DFT results

Crystal, Symmetry, System, expt., Functional, Remark, Result
monoclinic Y₆SbTe₃S₂(010) surface, C2/m, 6.2 Å film, -, r²SCAN, -, mean nearest-neighbour (NN) spacing 2.884 angstrom; slab thickness between the outermost nuclei 4.637 angstrom; shortest nearest-neighbor distance 2.787 angstrom
monoclinic FrCuAs(010) surface, C2/m, 4.1 Å film, -, r²SCAN, -, electron work function 2.82 eV
Mg3Y2Cu, R-3m, "neutral Mg-on-Cu antisite, 24-atom cell", -, r2SCAN+D3(BJ)+SOC, -, "near-Fermi-level density of states (DOS, window half-width ≈ 0.4 eV) 0.830 states/eV per atom"
IrRh2Pt, P4/mmm, "(110) surface, 3.8 Å film", -, r²SCAN, -, "near-Fermi-level density of states (DOS, window half-width ≈ 0.2 eV) 1.856 states/eV per atom"
Ti2Pd3Te8Se2, P3m1, "Zr substituting for Ti (next to 3 Se and 3 Te), 1 in 6", -, r2SCAN+D3(BJ), -, "near-Fermi-level density of states (DOS, window half-width ≈ 0.4 eV) 0.543 states/eV per atom"
zinc-blende indium(III) phosphide, -, "Be substituting for In (Be_In), 1 in 16", -, GGA-PBEsol, -, cell parameter a 5.812 angstrom; ⟨d⟩ from the doped site to its 4 NNs 2.215 angstrom; ΔV/V (per-atom volumes) -3.309 %
monoclinic potassium hexabromoosmate(IV), C2/m, -, K2OsBr6 (Fm-3m): volume = 30.35 Å³/atom (diffraction), GGA-PBEsol, -, volume 29.5 A^3/atom
Rb2AuCuTe2, -, "(100) film, about 8 Å thick (on the ordered crystal's own axes), with Tl for the outermost Rb", -, PBEsol+SOC, -, E_vac − E_VBM 4.58 eV
tetragonal Nb₂Ru, I4/mmm, "neutral interstitial N atom (Nᵢ), 27-atom cell, Ru-rich", -, r²SCAN, -, formation enthalpy -1.34 eV
tetragonal MgRh₂Al, P4/mmm, "neutral Mg antisite on the Al site (Mg_Al), 32-atom cell, from the pure elements", -, r2SCAN+rVV10, doubtful: it includes the strain energy of another functional's geometry, formation enthalpy 1.61 eV
tetragonal diiron silicide, P4/mmm, -, -, PBEsol+DMFT, -, largest paramagnetic-state d-shell local moment at long times 2.231 μB; largest instantaneous d-shell magnetic moment 2.554 μB
CrPd₂O₆, -, 2D sheet, -, GGA-PBEsol, -, calculated largest energy gap near the Fermi level 0.249 eV; calculated energy gap between occupied and unoccupied states 0.000 eV